Computed values

formula	symmetry	case	theory	remark	theoretical least direct gap [eV]	measured
orthorhombic Ba2SmInTe5	Cmc2_1, orthorhombic	r2SCAN+rVV10 optimized structure	CAM-B3LYP	4f levels left out	3.71	-
1T-PtS2	-	r2SCAN+rVV10 optimized structure	DD-r²SCANH with spin-orbit coupling	-	1.44	-
La4Cu6MnS10	P-1	on the r2SCAN structure	PBE0	-	3.19	-
orthorhombic CsSnI3	Pnma, orthorhombic	-	DFT-HSE06	it relaxed far from the starting structure	1.09	-
hexagonal Ba4Ge3S9Cl2	P6_3, hexagonal	-	AM05	-	2.71	band gap = 2.91 eV (hexagonal)
tetragonal AgInSe2	-	-	r²SCAN0	-	1.88	band gap = 1.24 eV (chalcopyrite)
rhombohedral CsGeBr3	R3m, rhombohedral	-	r²SCAN+rVV10	-	1.20	-
half-Heusler TiNiSn	F-43m, cubic	-	PBE0	-	2.24	-
zincblende ZnTe	-	-	HSE06, corrected for spin-orbit coupling	-	1.84	band gap = 2.25 eV (cubic, 300 K)
Cs2HgSn3S8	P212121	-	r²SCAN+D4	-	2.10	band gap = 2.72 eV (orthorhombic)
AgPd(IO3)3	P-1	-	HSEsol	-	3.52	-
olivine-type BeAl2O4	-	r2SCAN-optimized structure	PBE0	-	9.08	band gap = 9.0 eV (single crystal, 300 K, estimate from VUV reflection and luminescence excitation spectra)
Li2MoO3(TeO3)	P21/c	-	DFT-HSE06	-	4.39	-
kamiokite (Fe2Mo3O8)	-	r2SCAN+U relaxed structure	HISS	-	3.01	band gap = 1.0 eV (polar hexagonal A2Mo3O8 (kamiokite type), single crystal, optical transmittance)
Pb2O3	P21/c	on the r2SCAN structure	r²SCANh	-	2.13	-
orthorhombic YF3	Pnma, orthorhombic	-	vdW-DF2	-	7.54	-
orthorhombic LiGaSe2	-	r2SCAN-optimized structure	G0W0 from PBE	-	3.49	band gap = 3.13 eV (295 K, optical transmittance)
andradite (Ca3Fe2Si3O12)	-	-	r²SCAN+D4	-	2.00	-
cubic ZnCr2O4	Fd-3m, cubic	-	HSEsol	-	4.47	-
claudetite I (As2O3)	-	r2SCAN+rVV10 optimized structure	G0W0 from r²SCAN	-	6.16	band gap = 4.0 eV (monoclinic)
CsSc(SeO3)2	Pnma	-	PBE0	-	6.68	optical gap = 5.2 eV (298 K, UV-vis diffuse reflectance)
Fe2BP3O12	P63/m	on the r2SCAN+U structure	r²SCAN0	-	5.59	-
defect chalcopyrite ZnGa2S4	-	-	DFT-HSE06	-	3.49	-
tetragonal LaCuOSe	P4/nmm, tetragonal	r2SCAN-optimized structure	r²SCAN0	-	3.68	band gap = 2.8 eV (powder, diffuse reflectance absorption edge)
alpha-CuGaO2	-	-	r²SCAN0	-	5.02	CuGaO2 (Pna21): band gap = 1.47 eV (powder, diffuse reflectance absorption edge)
rhombohedral NaLuS2	R-3m, rhombohedral	r2SCAN-optimized structure	DD-r²SCANH with spin-orbit coupling	-	4.99	-
zincblende BeSe	F-43m, cubic	r2SCAN-optimized structure	B3LYP	-	5.88	smallest direct gap = 5.5 eV (zincblende, direct gap at zone centre)
monoclinic MnPS3	C2/m, monoclinic	r2SCAN+rVV10 optimized structure	CAM-B3LYP	-	5.92	band gap = 3.0 eV
trigonal SrMn2As2	P-3m1, trigonal	-	SCAN	-	1.13	-
monoclinic K3SmAs2S8	C2/c, monoclinic	-	rVV10	4f levels left out	1.48	band gap = 2.2 eV (UV/vis/NIR spectroscopy)
monoclinic Ga4SnSe7	Pc, monoclinic	-	revPBE	-	1.57	band gap = 2.55 eV
orthorhombic Ba3Gd2P4S16	Pbcn, orthorhombic	-	DFT-HSE06	-	3.47	-